NaCrHfTe4 in Cm, #8, alternating spin-up and spin-down (001) planes by DFT-r2SCAN → net magnetic moment 0.0 μB/atom
Fe5RuPd4 in Cmmm, #65 by DFT-r2SCAN → net magnetic moment 1.7 μB/atom
NbFeBC in P4/nmm, #129 by LDA+SOC → net magnetic moment 0.3 μB/atom
MnGe2SeTe2 in Immm by DFT-HSE06 (remark: not the ground state) → net magnetic moment 0.8 μB/atom
EuCuBi in P63/mmc by DFT-PBEsol → net magnetic moment 2.3 μB/atom; vs expt.: saturation moment per atom = 2.383 μB (hexagonal ZrBeSi-type, single crystal, in a saturating field, in the basal plane, 2 K, isothermal magnetisation up to 16 T)
Co4PdNi in P-6m2, #187 by MS-B86bl → net magnetic moment 1.4 μB/atom
B35 FeGe, under uniaxial strain of +1.6% in the [11-20] direction by rMS-RPBEl → net magnetic moment 0.7 μB/atom; vs expt.: unstrained FeGe (cubic B20, P213): saturation moment per atom = 0.5 μB
CsRb2IrO4 in I-4m2, #119 by vdW-DF2 → net magnetic moment 0.2 μB/atom
VPd3 in P63/mmc, #194, +1.5% (0001) biaxial strain by DFT-PBEsol → net magnetic moment 0.3 μB/atom
KPrS2 in R-3m, +1.6% biaxial strain in the (0001) plane by DFT-PBEsol → net magnetic moment 0.5 μB/atom
VCrCl4I2 in C2/m, #12 by DFT-HSE06 (remark: not the ground state) → net magnetic moment 0.6 μB/atom
TaMnIr2 in Pmmm, #47, under 4 GPa by MGGAC (remark: not the ground state) → net magnetic moment 0.0 μB/atom